Task: estimate the PET-OMAD-S (machine-learned potential) result for MgCo<sub>2</sub>O<sub>4</sub> in Pmmn (under biaxial strain of -1.2% in the (100) plane).
Answer: volume per atom 9.3 A^3/atom

Task: estimate the DFT-PBEsol result for LuAlHfO5 in Amm2 (at 2 GPa).
Answer: computed direct gap E<sub>g</sub>,dir 3.539 eV

Q: What does DFT-PBEsol give for 2H-AlP?
A: The minimum optical phonon frequency ω<sub>min</sub> at the Γ point (imaginary modes negative) is 99.09 cm⁻¹ and the mean electronic dielectric constant ε<sub>∞</sub> is 8.410.
When AlP (F-43m) is measured, the electronic permittivity is 7.54.

Q: What does SevenNet-l3i5 (machine-learned potential) give for Ta2WMoP4 in P3m1?
A: The volume per atom is 15.3 A^3/atom.

Q: What does DFT-PBE give for a 2D form of TiSSe?
A: The electron work function is 5.48 eV.

Q: What does DFT-r2SCAN give for B2 RuAl in Pm-3m (under biaxial strain of +3% in the (001) plane)?
A: The density of states within about 0.2 eV of the Fermi energy is 0.752 states/eV per atom, the average Fermi velocity is 5.753 10⁵ m/s, the E<sub>strain</sub> is 25.55 meV per atom and the average in-plane stress (σ<sub>xx</sub> + σ<sub>yy</sub>)/2 (tensile > 0) is 10.16 GPa.

Task: estimate the PET-MAD-S 1.6 (machine-learned potential) result for cubic Laves phase LuAl2 in Fd-3m (+1.5% biaxial strain in the (001) plane).
Answer: volume per atom 19.6 A^3/atom

Task: estimate the DFT-PBEsol result for TiSiGeNbO<sub>8</sub> in I-4m2.
Answer: volume per atom 10.6 A^3/atom

Q: What does DFT (LDA) give for a 2D form of TaMoSe<sub>4</sub> (uniaxially strained in-plane by +1%, normal to a shortest lattice vector)?
A: The density of states within about 0.2 eV of the Fermi energy is 0.623 states/eV per atom, the E<sub>strain</sub> is 0.835 meV per atom and the uniaxial stress as force per unit width (positive for tension) is 0.962 N/m.

Task: estimate the DFT-PBE result for Rb<sub>3</sub>NbO<sub>8</sub> in I-42m.
Answer: computed band gap 2.84 eV

Q: What does DFT-PBE give for L12 VPt<sub>3</sub>?
A: The volume per atom is 15.0 A^3/atom.
In the lab, it shows a volume of 14.59 Å³/atom (diffraction).

Task: estimate the HSE06@PBE result for Zr<sub>3</sub>Si<sub>3</sub>N<sub>8</sub> in R3.
Answer: computed band gap 3.79 eV